Calculated properties

[PBE+D3(BJ)] InTaS₂Se₂ (Pm), (100) in-plane biaxial strain of -0.5%: computed band-gap energy = 0.0 eV
[PBE] strontium nitride iodide (R3̄m): static dielectric constant κ = 16
[rigid-ion Morse (force field)] Mg5ZnO6 (P-6m2): volume = 11 A^3/atom
[PBE] ordered Cs₀.₅Rb₀.₅ (P4/mmm), (100) in-plane biaxial strain of +3%: cell parameter along the c axis = 7.567 Å, mass per unit volume = 1.675 g/cc, mean nearest-neighbour (NN) spacing = 5.238 Å, minimum distance from Rb to its nearest neighbors = 5.238 Å, distance from rubidium to the furthest atom in its first coordination sphere = 5.463 Å, (100) out-of-plane strain = -1.237 %
[BLYP] MoReTe4, sheet: vacuum work function = 4.1 eV
[PBEsol] LiFeS2 (C2/m), -1.5% biaxial strain in the (001) plane: maximum spin magnetic moment on a single atom = 0.890 μ_B, E_strained − E_unstrained = 4.516 meV/atom, half-trace of the in-plane stress tensor (compression negative) = -3.295 GPa
[optB88-vdW] ScSbSeTe2, sheet: computed Eg (direct) = 1.050 eV
[PBE0@PBE] cristobalite-type boron arsenate (I4̄), uniaxial strain ε = +3% along [110]: computed Eg (direct) = 7.456 eV
[HSE06@PBE] ordered AlSe₀.₇₅S₀.₂₅ (P3m1), at the lattice parameters of Ga₄Se₃S: computed Eg (direct) = 2.652 eV
[HSE03] HfSSe, free-standing 2D crystal, at the lattice parameters of MoSSe: computed band-gap energy = 0.0 eV
[PET-OMAD-S (machine-learned potential)] Sc₂Y₂AlN₅ (R3m), (0001) in-plane biaxial strain of +2.25%: E_strained − E_unstrained = 15.15 meV/atom, half-trace of the in-plane stress tensor (compression negative) = 8.851 GPa
[PBE+D3(BJ)] ZnSnO₂ (P4mm): volume = 17 A^3/atom
[PBE] BaMnSb₂ (I4/mmm) (remark: not the ground state): electronic DOS in a window of about ±0.2 eV centered on the Fermi energy = 0.816 states/eV per atom, DOS spin polarization near EF = -17.12 %, maximum spin magnetic moment on a single atom = 3.761 μ_B [observed: ordered moment 3.95 μB (for Mn, at 4 K, by neutron diffraction, on a single crystal)]
[PBE] cubic perovskite CsHgF₃, (001) in-plane biaxial strain of -1.2%: volume = 20 A^3/atom [observed: unstrained CsHgF3 (Pm-3m): volume 19.09 Å³/atom (diffraction)]
[PBEsol] GeSi5 (Pmma), -0.8% uniaxial strain along [010]: volume = 20 A^3/atom
[PBE] ScY2Zn8In (Pmm2): electronic DOS in a window of about ±0.4 eV centered on the Fermi energy = 0.578 states/eV per atom
[GFN1-xTB (tight binding)] WMoSSe3 (P3m1), -3% biaxial strain in the (0001) plane (remark: doubtful): hole effective mass (harmonic mean over directions) = 0.961 m_0
[PET-MAD-S 1.6+D3(BJ) (machine-learned potential)] AlSc₂N₃ (P3̄m1): c44 = 164.7 GPa, ν_VRH = 0.193, longitudinal wave velocity of the polycrystalline aggregate = 10.18 km s⁻¹, polycrystalline shear wave velocity = 6.280 km s⁻¹, θD^el = 953.3 K
[PBE] Sc5AlN6 (P31m) (remark: without LO-TO splitting): highest optical phonon frequency at Γ = 647 cm⁻¹
[LDA] K₂TiWO₆ (P4/mmm): electronic DOS in a window of about ±0.2 eV centered on the Fermi energy = 0.082 states/eV per atom
[PW91] LiNbO3-type zinc metatitanate (remark: doubtful: it includes the strain energy of another functional's geometry): formation enthalpy = -2.4 eV/atom [observed: ZnTiO3 (R-3): formation enthalpy -309.1 kcal/mol (298 K)]
[GLLB-SC] cesium hexafluorohafnate (P3̄m1): electron effective mass m* = 1.20 m_0
[rev-vdW-DF2] cobalt phosphorus trisulfide (C2/m): mass per unit volume = 3.567 g/cc, mean nearest-neighbour (NN) spacing = 2.159 Å, unit-cell edge length a = 5.791 Å, cell parameter along the b axis = 9.997 Å, cell parameter along the c axis = 6.281 Å, conventional unit-cell parameter β = 107.6 degrees [observed: a = 5.899, b = 10.214, c = 6.666 Å (298 K, synchrotron powder XRD, on the paper's own axes)]
[WC] fct iron platinum, (001)-plane biaxial strain: +1.6%, cell clamped out of plane: electronic DOS in a window of about ±0.2 eV centered on the Fermi energy = 0.683 states/eV per atom, avg. Fermi velocity vF = 4.803 10⁵ m/s, DOS spin polarization near EF = -41.32 %, maximum spin magnetic moment on a single atom = 2.888 μ_B, E_strained − E_unstrained = 10.32 meV/atom, half-trace of the in-plane stress tensor (compression negative) = 7.371 GPa [observed: FePt (P4/mmm): ordered moment 2.8 μB (for Fe, by neutron diffraction, on a bulk sample)]
[r2SCAN+D3(BJ)+SOC] ordered TiS₀.₅Se₁.₅ (P3m1): electronic DOS in a window of about ±0.2 eV centered on the Fermi energy = 0.227 states/eV per atom
[PBE+D3(BJ)] YBiTe₂ (P3m1), +1.8% shear, axes [11̄00] and [0001]: E_strained − E_unstrained = 0.725 meV/atom, shear stress σs = 0.394 GPa
[r2SCAN] La2Ti2O7 (Cmc21): computed band-gap energy = 3.3 eV [observed: La2Ti2O7 (P21): optical gap 4.0 eV]
[PBEsol] tungsten trioxide (Pm3̄m), uniaxially strained by +1.6% along [001], zero transverse strain (remark: without LO-TO splitting): highest optical phonon frequency at Γ = 572 cm⁻¹
[PBEsol] cesium silver indium chloride double perovskite: volume = 28 A^3/atom [observed: volume 28.68 Å³/atom (213 K, diffraction)]
[PBE] ordered In₀.₅Al₀.₅N (R3m), uniaxial strain ε = +0.8% along [0001]: volume = 13 A^3/atom
[PET-OMAD-S (machine-learned potential)] tantalum nitride (P6̄2m): volume = 11 A^3/atom [observed: volume 11.34 Å³/atom (diffraction)]
[WC] ordered W₀.₂₅Mo₀.₇₅N (P6₃mc), (0001) in-plane biaxial strain of +1%: electronic DOS in a window of about ±0.4 eV centered on the Fermi energy = 0.388 states/eV per atom